| Compound | Space group | Case | Method | Remark | Result | measured |
|---|---|---|---|---|---|---|
| SnF2 | Fm-3m | - | MACE-MPA-0 (machine-learned potential) | - | volume 17.2 Å³ per atom | SnF2 (P212121): volume 18.11 Å³/atom (diffraction) |
| HfAl2BaO6 | P4/mmm | fixed SrAl2HfO6 cell | GW (G0W0@PBE) | - | calculated smallest direct gap 4.164 eV | - |
| Ge3C5 | Cm | - | optB88-vdW | - | formation energy 0.99 eV per atom | - |
| Pb2Ca | P63/mmc | - | DFT (PBE) | - | density of states within about 0.2 eV of the Fermi level 0.422 states/eV per atom | - |
| Ga3AlN4 | P3m1 | +2.4% biaxial strain in the (10-10) plane | DFT (PBEsol) | - | lattice constant c 10.53 Å; density 5.268 g/cm³; mean distance to the nearest neighbour 1.938 Å; shortest distance from N to its first shell of neighbours 1.921 Å; longest distance from N to its first shell of neighbours 1.993 Å; strain normal to the (10-10) plane -1.441 % | - |
| cubic PbCsBr3 | Pm-3m | - | DFT (PBE) | - | formation energy -1.40 eV per atom | - |
| InSbNi2O6 | R3 | - | PET-OMat-S+D3(BJ) (machine-learned potential) | - | volume 11.3 Å³ per atom | - |
| Zr2PbMgS6 | Pmm2 | - | r2SCAN meta-GGA | doubtful | mean electron effective mass 0.78 electron masses | - |
| cubic perovskite HfPbO3 | - | input space group Pmmm, No. 47 | r2SCAN meta-GGA | - | energy relative to the Pm-3m structure 0.00 meV/atom | - |
| Co8W3Ti | P-4m2 | - | PET-OMat-S (machine-learned potential) | - | formation energy -0.06 eV per atom | - |
| BiSbSTe2 | R3m | +2.4% biaxial strain in the (0001) plane | DFT-LDA | doubtful | hole mass (harmonic mean over directions) 0.157 m_e | - |
| rutile SnO2 | P42/mnm | - | DFT-LDA | - | elastic constant C33 438.6 GPa; elastic constant C44 93.98 GPa; Poisson's ratio (Hill average) 0.311; longitudinal speed of sound in a polycrystal 6.943 km/s; transverse speed of sound in a polycrystal 3.636 km/s; elastic Debye temperature 528.9 K | C33 449.6 GPa (cassiterite (rutile structure), 298 K), C44 103.1 GPa (single crystal, 300 K), Poisson's ratio 0.29 (single crystal, Voigt-Reuss-Hill average of ultrasonic elastic constants), longitudinal speed of sound 7.05 km/s, transverse speed of sound 3.809 km/s (single crystal, Voigt-Reuss-Hill average of ultrasonic elastic constants), Debye temperature 554.8 K (rutile, 298 K, from elastic constants, Hill average of measured single-crystal constants) |
| SnCu4MnEr | Pnma | - | DFT (PBE) | - | volume 15.9 Å³ per atom | - |
| Pb4SSeTe2 | Pmm2 | (010) plane strained biaxially by -1.6% | r2SCAN meta-GGA | - | volume 30.5 Å³ per atom | - |
| 1T-HfS2 | P-3m1 | - | LDA (VWN) | - | mean electron effective mass 0.55 electron masses | - |
| HgMgSeTe | Pmm2 | fixed CdHgSeTe cell | DFT (PBE) | - | elastic Debye temperature 165.5 K | - |
| Ru6Ge2Si | P-6 | (0001) plane strained biaxially by -1% | r2SCAN meta-GGA | - | density of states within about 0.2 eV of the Fermi level 0.717 states/eV per atom | - |
| hexagonal InNi2 | P63/mmc | under an applied pressure of 6 GPa | LDA (VWN) | doubtful: the average over energy may be far from the value at the Fermi level itself, and can even change the other way | density of states within about 0.2 eV of the Fermi level 0.624 states/eV per atom | - |
| VMg2O4 | Fd-3m | ferromagnetic (001) planes stacked antiferromagnetically | DFT-LDA | - | volume 10.0 Å³ per atom | - |
| Pb5SeTe4 | I4/mmm | - | r2SCAN meta-GGA | - | calculated smallest direct gap 0.693 eV | - |
| γ-CuCl | - | (110) plane strained biaxially by -1.5% | HSE06 hybrid DFT | - | calculated smallest direct gap 2.343 eV | unstrained CuCl (F-43m): band gap 3.39 eV (2 K) |
| Cu2CaGeTe4 | I-42m | at 4 GPa | DFT (PBE) | - | calculated band gap 0.00 eV | - |
| NbTaLi2O6 | R3 | +1.2% uniaxial deformation along [0001] | DFT (PBEsol) | - | calculated band gap 3.49 eV | - |
| CoRh | P-6m2 | (0001) plane strained biaxially by +1% | DFT (PBEsol) | - | lowest optical phonon at the zone centre (negative if imaginary) 161.0 cm⁻¹ | - |